Calculated properties

Pb3ZrSn2O9 (space group P4mm)
functional: GGA-PBE
theoretical band gap: 1.6 eV

O2Si (space group I4/mmm)
functional: HSE06@PBE
theoretical smallest direct gap: 7.059 eV
expt.: O2Si (P42/mnm): optical gap = 8.75 eV (single crystal, 290 K, optical absorption threshold)

HgOSeZn (space group P3m1), on the lattice of HgZnOS
functional: GGA-PBEsol
mean distance to the nearest neighbour: 2.187 Å
mean distance from the Se site to its 4 nearest neighbours: 2.530 Å

MnCoNi6 (space group C2/m), +1% biaxial strain in the (001) plane
functional: GGA-PBE
theoretical band gap: 0.0 eV

AgCo2La7 (space group P4/mbm)
functional: GGA-PBE
energy of formation: -0.1 eV per atom

TiSnTaS6, sheet, +1.2% biaxial strain in its plane
functional: r²SCAN
remark: doubtful
work function: 5.8 eV

CdMgSSe (space group R3m)
functional: MACE-MPA-0+D3(BJ) (machine-learned potential)
remark: without LO-TO splitting
top optical phonon: 331 cm⁻¹

CsCl-type CsAu (space group Pm-3m), +2.4% uniaxial strain along [001]
functional: DFT-LDA
volume: 34 Å³ per atom
expt.: unstrained CsAu (Pm-3m): volume = 38.60 Å³/atom (293 K, diffraction)

Ca2TiMnO6 (space group Fm-3m)
functional: r²SCAN
remark: not the ground state
mean electron mass: 0.58 electron masses

HfO6SiZn2 (space group R3)
functional: vdW-DF
energy of formation: -2.6 eV per atom

Li2Nb2O7Pb (space group I4/mmm)
functional: DFT-LDA
energy of formation: -2.7 eV per atom

AsCa4O3Rb (space group P-6m2), -1.6% uniaxial strain along [0001]
functional: PET-OMat-S (machine-learned potential)
volume: 25 Å³ per atom

AlN (space group F-43m), +1.6% biaxial strain in the (110) plane, other dimensions held
functional: GGA-PBE
lowest optical phonon at the zone centre (negative if imaginary): 599.0 cm⁻¹
mean electronic relative permittivity: 4.688
long-wavelength refractive index (mean over directions): 2.165
expt.: unstrained AlN (P63mc): refractive index = 2.154 (at 589 nm); unstrained AlN (zinc blende, F-43m): electronic permittivity = 4.2

ordered In1.5Al0.5O3 (space group R3), -0.8% biaxial strain in the (0001) plane
functional: GGA-PBEsol
strain normal to the (0001) plane: 0.750 %

MoS4Se2W2 (space group P3m1)
functional: PBE+D3(BJ)
remark: doubtful
mean electron mass: 0.56 electron masses

hexagonal diamond Si (space group P63/mmc), +2.4% uniaxial strain along [1-100]
functional: SCC-DFTB (tight binding)
remark: without LO-TO splitting
top optical phonon: 505 cm⁻¹
expt.: unstrained Si (4-layer polytype, P63/mmc): highest zone-centre phonon = 516 cm⁻¹ (powder, Raman at room temperature)

S2W (space group P6_3/mmc), -2% biaxial strain in the (0001) plane
functional: DFT-LDA
energy relative to the unstrained cell: 14.15 meV/atom
mean in-plane stress, positive in tension: -6.783 GPa

CdO3Ti (space group R3c)
functional: GGA-PBEsol
density: 6.153 g/cm³
mean distance to the nearest neighbour: 1.942 Å
lattice constant a: 5.346 Å
lattice constant c: 13.63 Å
mean distance from the Cd site to its 6 nearest neighbours: 2.352 Å
expt.: CdO3Ti (orthorhombic, Pnma): density = 6.5 g/cm³ (298 K)

WAsBr, sheet, +0.5% biaxial strain in its plane
functional: r²SCAN
remark: doubtful
ionization potential: 6.1 eV

Co3Pd (space group Imm2), -2.4% biaxial strain in the (010) plane
functional: GGA-PBEsol
volume: 11 Å³ per atom

Cd5ZnO6 (space group P-3m1), +3% biaxial strain in the (0001) plane
functional: CHGNet 0.3.0 (machine-learned potential)
energy relative to the unstrained cell: 11.22 meV/atom
mean in-plane stress, positive in tension: 4.467 GPa

Ge2Lu2O5 (space group P-3m1), at 8 GPa
functional: GGA-PBE
hole mass (harmonic mean over directions): 1.466 m_e

BaLu2Zr (space group P-6m2)
functional: GGA-PBEsol
density: 7.950 g/cm³
mean distance to the nearest neighbour: 3.266 Å
lattice constant a: 3.463 Å
lattice constant c: 11.63 Å
mean distance from the Lu site to its 12 nearest neighbours: 3.500 Å

HfO8Ti2Zr (space group Pm)
functional: GGA-PBE
energy of formation: -3.2 eV per atom